Computed values

DFT (r2SCAN) run on alpha-CaF2 (remark: without LO-TO splitting) finished: top optical phonon = 331 cm⁻¹ [experimental value: highest zone-centre phonon 320 cm⁻¹ (fluorite, Raman spectroscopy)]
MACE-MPA-0 (machine-learned potential) run on Bi1 Cd2 in Fmmm, No. 69 (remark: doubtful: it relaxed to a cell whose proportions differ from the given one's by over 8%; without LO-TO splitting) finished: top optical phonon = 93 cm⁻¹
PET-MAD-S 1.6 (machine-learned potential) run on ZnSiN2 in P3m1, +1% biaxial strain in the (11-20) plane (remark: without LO-TO splitting) finished: top optical phonon = 1008 cm⁻¹
DFT (PBEsol) run on FeAsI in Pmn21 (remark: without LO-TO splitting) finished: top optical phonon = 287 cm⁻¹
SevenNet-0 (machine-learned potential) run on CuAu-ordered GaP0.5As0.5, (001) in-plane biaxial strain of -1% (remark: without LO-TO splitting) finished: top optical phonon = 320 cm⁻¹
Stillinger-Weber (force field) run on Zn3SeTe2 in Imm2 (remark: without LO-TO splitting) finished: top optical phonon = 311 cm⁻¹
DFT (LDA) run on MoPtSi in F-43m (remark: without LO-TO splitting) finished: top optical phonon = 263 cm⁻¹
PET-MAD-S 1.6 (machine-learned potential) run on Hf2 Y1 in R-3m, No. 166 (remark: without LO-TO splitting) finished: top optical phonon = 135 cm⁻¹
SevenNet-0 (machine-learned potential) run on Fe1 Mn1 Pd1 in P3m1, No. 156 (remark: without LO-TO splitting) finished: top optical phonon = 309 cm⁻¹
SevenNet-0 (machine-learned potential) run on C1 Hf2 N5 Zr4 in P3m1, No. 156 (remark: without LO-TO splitting) finished: top optical phonon = 526 cm⁻¹
DFT (PBE) run on C1 Si1 in R-3m, No. 166 (remark: without LO-TO splitting) finished: top optical phonon = 876 cm⁻¹ [experimental value: C1 Si1 (3-layer polytype, F-43m): highest zone-centre phonon 795 cm⁻¹ (Raman)]
PET-OMAD-S (machine-learned potential) run on Mo2 N3 Ti1 in P2/m, No. 10 (remark: without LO-TO splitting) finished: top optical phonon = 696 cm⁻¹
PET-OMAD-S (machine-learned potential) run on Hf1 N5 Nb2 Ta2 in I4/mmm, No. 139 (remark: without LO-TO splitting) finished: top optical phonon = 632 cm⁻¹
vdW-DF-cx run on Ga1 Sb2 Tl1 in P-4m2, No. 115 (remark: without LO-TO splitting) finished: top optical phonon = 191 cm⁻¹
SCC-DFTB (tight binding) run on open-framework Si (Si24) in Cmcm, -2.25% biaxial strain in the (001) plane (remark: without LO-TO splitting) finished: top optical phonon = 542 cm⁻¹ [experimental value: unstrained Si (Fd-3m): highest zone-centre phonon 523 cm⁻¹ (298 K, Raman scattering)]
DFT (PBE) run on Ga1 P1 in R-3m, No. 166 (remark: without LO-TO splitting) finished: top optical phonon = 445 cm⁻¹ [experimental value: Ga1 P1 (F-43m): highest zone-centre phonon 364.8 cm⁻¹ (far-infrared ellipsometry)]